Computed values

Crystal & Symmetry & Case & Method & Remark & Result & lab value \\
\hline
orthorhombic copper cadmium germanium sulfide & - & Au-on-Cd substitution (AuCd), x_Au = 25% & PBEsol+D3(BJ) & - & calculated widest gap near the Fermi level 0.450 eV; calculated gap between filled and empty levels 0.000 eV & undoped Cu2CdGeS4 (wurtz-stannite, Pmn21): band gap = 2.0 eV (300 K, average or recommended value) \\
ordered Cd$_{0.75}$Zn$_{0.25}$Te & Pm & neutral Te vacancy (VTe) (site 3 of 4), 32-atom simulation cell & PBEsol & - & calculated widest gap near the Fermi level 1.170 eV; calculated gap between filled and empty levels 1.170 eV & - \\
SrGa4O7 & C2/c & P substituting for O (site 1 of 4), 1 in 14 & r2SCAN & doubtful: the result may have an error that comes from the set-up or the analysis & calculated widest gap near the Fermi level 0.380 eV & - \\
ordered In$_{0.5}$Ga$_{0.5}$N & Cm & - & HSE06 & - & calculated widest gap near the Fermi level 1.566 eV; calculated gap between filled and empty levels 1.566 eV & In0.5Ga0.5N (alloy, wurtzite, P63mc): band gap = 1.75 eV (film, 295 K, optical absorption) \\
AgBiCu$_{2}$F$_{8}$ & I$\bar{4}$ & - & HSEsol & doubtful & calculated widest gap near the Fermi level 3.042 eV & - \\
cadmium carbodiimide & R$\bar{3}$m & B-on-C substitution (BC), site fraction 1/16 & r2SCAN+D3(BJ)-ATM & - & calculated widest gap near the Fermi level 2.736 eV; calculated gap between filled and empty levels 0.000 eV & - \\
MoBiF6 & R-3 & Sb substituting for Bi, 1 in 4 & HSE06 & doubtful: it relaxed to a cell whose proportions differ from the given one's by over 8% & calculated widest gap near the Fermi level 3.587 eV; calculated gap between filled and empty levels 3.587 eV; net spin moment of the cell 12 μB; largest spin moment on one atom 2.017 μB & - \\
stannite Cu2ZnGeS4 & I-42m & - & r2SCAN+rVV10 & - & calculated widest gap near the Fermi level 0.756 eV; calculated gap between filled and empty levels 0.756 eV & band gap = 2.25 eV (stannite, 300 K, direct) \\
Ge2Si & C2 & B substituting for Si (next to 2 Ge and 2 Si), 1 in 16 & GFN1-xTB (tight binding) & - & calculated widest gap near the Fermi level 0.691 eV; calculated gap between filled and empty levels 0.000 eV & - \\
MgCdTe2 & Cm & Zn substituting for Cd (site 1 of 2), 1 in 12 & HSE06 & - & calculated widest gap near the Fermi level 2.339 eV; calculated gap between filled and empty levels 2.339 eV & - \\
ClI$_{2}$Y$_{2}$ & C2/m & - & RS-DDH & - & calculated widest gap near the Fermi level 1.169 eV; calculated gap between filled and empty levels 1.169 eV & - \\
Ba$_{2}$O$_{6}$TiZr & Fm$\bar{3}$m & neutral Ti self-interstitial (Ti$_{i}$), 40-atom simulation cell & HSE06 & doubtful: the moment doesn't fit the electron count, so bands are partly filled on this k-mesh & calculated widest gap near the Fermi level 2.622 eV; calculated gap between filled and empty levels 0.000 eV; net spin moment of the cell 2.5 μB; largest spin moment on one atom 1.410 μB & undoped Ba2O6TiZr (alloy, Pm-3m): band gap = 3.3 eV (diffuse reflectance) \\
thortveitite-type lutetium disilicate & - & - & optB88-vdW & - & calculated widest gap near the Fermi level 4.714 eV; calculated gap between filled and empty levels 4.714 eV & optical gap = 7.15 eV (10 K, exciton peak in synchrotron VUV luminescence excitation) \\
CsNa2As & Pmmn & neutral As vacancy, 32-atom cell & r2SCAN+D3(BJ) & - & calculated widest gap near the Fermi level 0.375 eV; calculated gap between filled and empty levels 0.018 eV & - \\
La$_{2}$MoO$_{12}$Te$_{3}$ & Pnma & Bi-on-Te substitution (BiTe) (6-fold site), site fraction 1/12 & HISS & doubtful: the cell isn't fully relaxed & calculated widest gap near the Fermi level 3.202 eV; calculated gap between filled and empty levels 1.950 eV; net spin moment of the cell 1 μB; largest spin moment on one atom 0.435 μB & - \\
CdSeTe$_{2}$Zn$_{2}$ & Cm & As-on-Te substitution (AsTe) (next to 2 Cd and 2 Zn), site fraction 1/12 & HSE06 & - & calculated widest gap near the Fermi level 1.403 eV; calculated gap between filled and empty levels 0.000 eV & - \\
AgS$_{2}$Y & C2/m & neutral Y vacancy (VY), 32-atom simulation cell & HSE06 & - & calculated widest gap near the Fermi level 2.783 eV; calculated gap between filled and empty levels 0.000 eV & - \\
double perovskite Ca$_{2}$CoO$_{6}$Te & - & In-on-Ca substitution (InCa), site fraction 1/8 & HISS & doubtful: the moment doesn't fit the electron count, so bands are partly filled on this k-mesh & calculated widest gap near the Fermi level 3.878 eV; calculated gap between filled and empty levels 0.000 eV; net spin moment of the cell 11.25 μB; largest spin moment on one atom 2.707 μB & - \\
high-pressure clinoenstatite (MgSiO3) & C2/c & Ge substituting for Si, 1 in 12 & LDA & - & calculated widest gap near the Fermi level 4.353 eV; calculated gap between filled and empty levels 4.353 eV & undoped MgSiO3 (enstatite, Pbca): band gap = 8.8 eV (300 K, normal-incidence specular reflectance) \\
BaN$_{3}$W & C2/m & - & HSE06 & - & calculated widest gap near the Fermi level 2.058 eV; calculated gap between filled and empty levels 2.058 eV & - \\
Li2PtF6 & P42/mnm & neutral F vacancy (site 1 of 2), 36-atom cell & r2SCAN+rVV10 & - & calculated widest gap near the Fermi level 1.765 eV; calculated gap between filled and empty levels 1.765 eV & - \\
FHMgO & Pnma & - & LAK & - & calculated widest gap near the Fermi level 5.619 eV; calculated gap between filled and empty levels 5.619 eV & - \\
HfZrSn2Se8 & P3m1 & S substituting for Se (site 7 of 8), 1 in 32 & HSE06+D3(BJ) & - & calculated widest gap near the Fermi level 1.107 eV; calculated gap between filled and empty levels 1.107 eV & - \\
t-zirconium(IV) oxide & - & Zn-on-Zr substitution (ZnZr), site fraction 1/8 & PBEsol & - & calculated widest gap near the Fermi level 3.788 eV; calculated gap between filled and empty levels 0.000 eV & undoped ZrO2 (tetragonal, P42/nmc): band gap = 5.8 eV \\
Al$_{3}$AsInSb$_{3}$ & Amm2 & neutral Al-on-In antisite (AlIn), 32-atom simulation cell & HISS & - & calculated widest gap near the Fermi level 1.280 eV; calculated gap between filled and empty levels 1.280 eV & - \\
F$_{3}$Li$_{2}$Rb & I4/mmm & - & r2SCAN & - & calculated widest gap near the Fermi level 8.363 eV; calculated gap between filled and empty levels 8.363 eV & - \\
InSbSeTe2 & - & sheet & HSE06 & - & calculated widest gap near the Fermi level 1.050 eV; calculated gap between filled and empty levels 1.050 eV & - \\
iron(II) sulphate & Pmn2$_{1}$ & neutral O vacancy (VO) (site 2 of 3), 24-atom simulation cell & HSE06 & not the ground state & calculated widest gap near the Fermi level 3.857 eV; calculated gap between filled and empty levels 3.857 eV; net spin moment of the cell 16 μB; largest spin moment on one atom 3.643 μB & - \\
HgSeTe$_{7}$Zn$_{7}$ & Pm & neutral Te vacancy (VTe) (site 2 of 7), 32-atom simulation cell & HSE06 & - & calculated widest gap near the Fermi level 1.560 eV; calculated gap between filled and empty levels 1.560 eV & - \\
BK$_{2}$LiO$_{3}$ & P1 & N-on-O substitution (NO) (site 3 of 3), site fraction 1/18 & WC & doubtful & calculated widest gap near the Fermi level 2.350 eV & - \\
Al$_{2}$As$_{3}$Ga$_{2}$P & Cm & - & PBEsol0 & - & calculated widest gap near the Fermi level 2.556 eV; calculated gap between filled and empty levels 2.556 eV & - \\
CaP$_{4}$Sr$_{2}$ & Cc & - & TASK & - & calculated widest gap near the Fermi level 1.585 eV; calculated gap between filled and empty levels 1.585 eV & - \\